Simulation summary

formula & symmetry & experimental value & functional & result \\
\hline
B20 MnSi & No. 198 & a = 4.558 Å (B20, powder, 298 K, XRD Rietveld refinement) & BEEF-vdW & unit-cell edge length a 4.519 angstrom \\
MoBr₃ & No. 59 & a = 6.077, b = 11.442, c = 6.605 Å (298 K, diffraction, on the paper's own axes) & PBE0 & unit-cell edge length a 6.261 angstrom; b 12.833 angstrom; unit-cell edge length c 7.459 angstrom \\
Ba2YInSe5 & Cmc21 & a = 4.252, b = 18.74, c = 13.271 Å (153 K, diffraction, on the paper's own axes) & r2SCAN+D3 & unit-cell edge length a 4.267 angstrom; b 18.824 angstrom; unit-cell edge length c 13.332 angstrom \\
ScNdO₃ & No. 62 & a = 5.777, b = 8.005, c = 5.577 Å (diffraction, on the paper's own axes) & r2SCAN+D4 & unit-cell edge length a 5.786 angstrom; b 8.000 angstrom; unit-cell edge length c 5.567 angstrom \\